La5V3O7Se6 (Pmmn): theory against experiment

Volume
- calculated, r2SCAN: 17.89 Å³/atom
- experiment: 17.71 Å³/atom (293 K, diffraction)